MgScAlO4 (P2_1/m, #11) by HSE06 hybrid DFT => calculated smallest direct band-gap energy Eg,dir 6.14 eV
CdBe2Se3 (Cmc2_1, #36), temperature: 600, bands: hse06, carriers: holes, doping: 19 by strained cells' levels (r²SCAN, without spin-orbit coupling) => hole deformation potential 2.0 eV
Y5SnTe4 (I4/m, #87) by r2SCAN meta-GGA => lowest principal value of ρe-ph at 300 K from the r2SCAN functional 30.01 μΩ-cm
ScAg5 (P-62m, #189) by r2SCAN meta-GGA => G 30 GPa, E 82 GPa
RbLaO2 (R-3m, #166) by r2SCAN meta-GGA => volume 19.8 Å3/atom; vs experimental value: volume 19.82 Å³/atom (diffraction)
VSCl (C2/m, #12), temperature: 300 by r²SCAN+U+rVV10 => 4-phonon to total scattering rate ratio τ_4ph⁻¹/τ_tot⁻¹ for heat-carrying modes (phonon BTE, r2SCAN+U, 300 K) 4.1 %, r2SCAN+U BTE phonon MFP at 50% thermal conductivity accumulation at 300 K 34.2 nm
Hg3BeTe4 (P-43m) by r2SCAN meta-GGA => r2SCAN λep at a hole doping of 0.05 h⁺/atom 0.284, r2SCAN ωln for hole doping of 0.05 per atom 6.7 meV, Tc (anisotropic, r2SCAN, 0.05 holes/atom) 0.0 K, superconducting Tc at 0.05 holes/atom (r2SCAN) 0.0 K
Sr3P2O2S6 (P-3, #147) by HSE06 hybrid DFT => calculated smallest direct band-gap energy Eg,dir 4.08 eV, ρ 3.06 g/cm³, formation energy with respect to competing phases 47 meV atom⁻¹
Sc5SbSe4 (Immm, #71) by r2SCAN meta-GGA => volume 21.4 Å3/atom
ScGeO (P4/nmm, #129) by r2SCAN meta-GGA => G 26 GPa, E 71 GPa
Ba4ZnO(1 1 0) surface (Cmcm, #63) by r2SCAN meta-GGA => specific surface energy 0.34 J/m^2
Ca3AlN3 (P2_1/c, #14) by r2SCAN meta-GGA => static εr 17.6
Cd4BeTe5 (I-4) by B3LYP => net spin moment 0.00 μ_B/atom
HfCoBi (Pmma, #51) by r²SCAN+rVV10 => volume 21.9 Å3/atom
SrTiSi2O7 (Cmcm, #63) by r2SCAN meta-GGA => a-axis lattice thermal conductivity at 300 K (r2SCAN, phonon BTE) 5.32 W/mK, κph(300 K) parallel to b from the Peierls–Boltzmann equation at the r²SCAN level 2.15 W/mK, lattice thermal conductivity along the c axis at 300 K (BTE, r2SCAN) 5.29 W/mK, phonon MFP at 50% of cumulative κL at 300 K from the Boltzmann transport equation with r2SCAN 5.4 nm, direction-averaged phonon thermal conductivity of the isotopically pure crystal at 300 K from the Boltzmann transport equation with r2SCAN 4.27 W/mK, four-phonon contribution to the total scattering rate of heat-carrying phonons at 300 K (BTE, r2SCAN) 17.8 %
K2SnBi(1 0 1) surface (P2_1/m, #11) by r2SCAN meta-GGA => specific surface energy 0.27 J/m^2
Mg4Au2In5 (P2/m, #10) by r2SCAN meta-GGA => Ep,mid/Ep,max of the three principal plasma energies 0.82, solar absorptance of a flat surface 16 %, daylight transmittance at a film thickness of 10 nm 18 %, Q_LSP (−ε′/ε″) at 633 nm 1.73, 633 nm reflectivity 85 %, reflectance contrast between polarisations at 633 nm 4 points
CuCrTeO6 (Pnn2, #34) by r²SCAN+U => ΔHf -1.35 eV per atom
Bi2TiO5(3 1 0) surface (Cmc2_1, #36) by r2SCAN meta-GGA => ionization potential 7.01 eV
Mg3Ga2P4(1 0 0) surface (C2/c, #15) by r²SCAN+rVV10 => ionization potential 4.33 eV
Li3Nb6O11(0001) surface (P-3m1, #164) by r2SCAN meta-GGA => specific surface energy 0.38 J/m^2
TiIr3Al2 (P-3m1, #164) by r2SCAN meta-GGA => ρ 13.37 g/cm³, formation energy with respect to competing phases 61 meV atom⁻¹, cohesion energy 6.54 eV per atom, density of states at the Fermi level 0.35 per eV per atom
SrZn7O8 (P3m1, #156), gap: HSE06, wavelength: 532, thickness: 500 by r²SCAN with independent particles and HSE06's gap, at long wavelengths => independent-particle refractive index in the long-wavelength limit 1.94, IPA birefringence Δn(0) in the static limit 0.015
Hg2SiSe4 (I-42m) by r²SCAN+rVV10 => volume 27.4 Å3/atom